triclinic Ge12Si12O47Se (P1, #1) by DFT-r2SCAN => formation energy -2.31 eV per atom
orthorhombic Th5Pt2In4 (Pbam, #55) by DFT-r2SCAN => bulk modulus B_0 87 GPa
monoclinic LaW2SbO9 (C2/c, #15) by DFT-r2SCAN => r2SCAN electronic dielectric constant 3.48
LiIn2AsSe2 (I-4m2) by r²SCAN+rVV10 => atomic volume 26.5 Å3/atom
triclinic PdTi16V7O40 (P-1, #2) by r²SCAN+U => rigidity modulus 80 GPa, elastic modulus 210 GPa
rhombohedral Sr4RuO6 (R-3c, #167) by DFT-r2SCAN => ρ 5.59 g/cm³, energy above the convex hull of competing phases -2 meV/atom, atomization energy per atom 5.35 eV per atom
monoclinic Ir2Ga(110) (P2/m, #10) by DFT-r2SCAN => workfunction 5.05 eV
orthorhombic BaGaI3 (Pnma, #62) by DFT-HSE06 => calculated VBM–CBM gap 2.59 eV
rhombohedral Ag2VO4(01-12) (R-3m, #166) by DFT-r2SCAN (remark: perhaps lowered by a distortion) => surface energy per unit area 0.61 J/m²
Bi12RhTa2IO28 (P1) by DFT-HSE06 => magnetic moment per atom 0.00 μ_B/atom
calcium-ferrite-type CaCr2O4 by DFT-r2SCAN => atomic volume 10.2 Å3/atom; vs lab value: volume 10.23 Å³/atom (diffraction)
monoclinic Li2PbW3O12 (C2/c, #15) by r²SCAN+U => bulk modulus B_0 61 GPa
tetragonal ScNi2P2 (I4/mmm, #139) by a learned potential, on a structure that the potential relaxed and DFT didn't => volume of the MLFF-optimized structure without DFT optimization 12.88 Å3/atom, MLIP formation energy (MLIP-relaxed structure, no DFT relaxation) -0.992 eV per atom, MLP-predicted formation energy with respect to competing phases for a structure relaxed by the MLP only, without DFT 16 meV/atom
trigonal LiMgGeSe3 (P-31m, #162) by DFT-r2SCAN => atomic volume 21.9 Å3/atom
tetragonal Zn2AlPN4(102) (I-4, #82) by DFT-r2SCAN => surface energy per unit area 2.30 J/m²
half-Heusler FeZrTe by DFT-HSE06 => calculated direct band gap 2.57 eV, calculated electronic band gap E_g with SOC included 1.78 eV
rhombohedral RbLuZr2O6 (R-3, #148) by DFT-r2SCAN => calculated VBM–CBM gap 4.70 eV
Zn4Ta2O9 (P-3c1) by DFT-HSE06 => calculated VBM–CBM gap 4.77 eV
monoclinic Cu3TiO4 (P2/m, #10) by r²SCAN+U+rVV10 => rigidity modulus 42 GPa, elastic modulus 115 GPa
monoclinic Mg7Be16N15 (C2/m, #12) by SCAN => calculated VBM–CBM gap 2.07 eV
tetragonal KLiBa2Ge4Te (P-42m, #111) by r²SCAN+rVV10 => rigidity modulus 13 GPa, elastic modulus 34 GPa
monoclinic Sr3Ge2As4 (P2/m, #10) by DFT-r2SCAN => formation energy -0.90 eV per atom
BiAlO3 (Pcca), (010) surface by DFT-r2SCAN => surface energy per unit area 0.60 J/m²
triclinic Mo4Cr4Tc4Si23 (P1, #1) by DFT-HSE06 => calculated VBM–CBM gap 0.68 eV
tetragonal NbCuAg (P4/nmm, #129) by DFT-r2SCAN => magnetic moment per atom 0.00 μ_B/atom
Ni2GaSn (Pmn21) by r²SCAN+rVV10 => bulk modulus B_0 140 GPa
monoclinic TmCu3I3Cl3 (C2/m, #12) by DFT-r2SCAN => rigidity modulus 6 GPa, elastic modulus 16 GPa
orthorhombic tin antimonide (SnSb) (Cmcm, #63) by r²SCAN+rVV10 => atomic volume 29.8 Å3/atom; vs lab value: SnSb (Fm-3m): volume 28.79 Å³/atom (diffraction)
KW3Si6 (P4/nmm), no spin by r²SCAN+rVV10 => atomic volume 19.6 Å3/atom
triclinic Sr15Ta8MoO24N8 (P1, #1) by DFT-r2SCAN (remark: the magnetic order is undecided) => magnetic moment per atom 0.07 μ_B/atom
Sc2Te3 (P2/m) by r²SCAN+rVV10 => bulk modulus B_0 40 GPa
monoclinic Ca2TiSiO6 (P2_1/c, #14) by DFT-r2SCAN => atomic volume 10.1 Å3/atom; vs lab value: Ca2TiSiO6 (Fm-3m): volume 10.17 Å³/atom (diffraction)